Calculated properties

compound; space group; system; experimental value; theory; result
lithium antimonate; Fddd; -; -; DFT-r2SCAN; magnetic moment 0.00 μB per atom
Rb2KNaO2; Ibam; -; -; DFT-PBE; volume 21.6 Å³ per atom
kalsilite (KAlSiO4); P6_3; start: r²SCAN; -; GW (G0W0 from r²SCAN); calculated band gap 7.96 eV
forsterite (magnesium orthosilicate); Pnma; nonmagnetic calculation; Mg2SiO4 (Pnma): volume 10.34 Å³/atom (diffraction); r²SCAN+U; volume 10.3 Å³ per atom
BaCd(SO4)2; C2; -; -; the Bethe-Salpeter equation (on r²SCAN's bands); "binding energy of the lowest singlet exciton by the Bethe-Salpeter equation 1.230 eV; height of the first bright exciton above the lowest singlet 439 meV; separation of the lowest singlet from the first that isn't dark 302 meV; total oscillator strength of the first bright exciton 0.15 per nm³; best-polarised oscillator strength of the first bright exciton 0.4 per nm³; height of the lowest singlet exciton above the lowest triplet 142.6 meV"
BYF; C2/m; -; -; DFT-r2SCAN; formation energy -4.43 eV per atom
CaYRu2O6; Imm2; -; -; DFT-r2SCAN; "density 6.13 g/cm³; energy above competing phases 90 meV/atom; cohesive energy 5.79 eV/atom; states at Fermi level 0.32 per eV per atom"
Fe4CoB2P; I4/mcm; -; -; DFT-r2SCAN; "density 7.35 g/cm³; energy above competing phases 59 meV/atom; cohesive energy 5.16 eV/atom; states at Fermi level 0.79 per eV per atom"
EuIrAgH6; F-43m; -; -; DFT-r2SCAN; "density 8.09 g/cm³; energy above competing phases -1 meV/atom; cohesive energy 3.32 eV/atom"
Rb2MnBr5; P4/mmm; -; -; r²SCAN+rVV10; volume 34.4 Å³ per atom
MgGe(BO3)2; P2/c; -; -; DFT-r2SCAN; formation energy -2.43 eV per atom
Li7Mn2AgBi4; Cm; -; -; r²SCAN+rVV10; magnetic moment 0.00 μB per atom
MnFe2Au; Fm-3m; -; -; DFT-r2SCAN; "density 10.58 g/cm³; cohesive energy 3.77 eV/atom; states at Fermi level 0.683 per eV per atom"
GdPd2Pb; Fm-3m; -; -; DFT-PBE; formation energy -0.66 eV per atom
Tl3FeO6; Ia-3; -; -; DFT-r2SCAN; volume 13.7 Å³ per atom
CaLuScO4; Cmc2_1; -; -; DFT-PBEsol; volume 12.4 Å³ per atom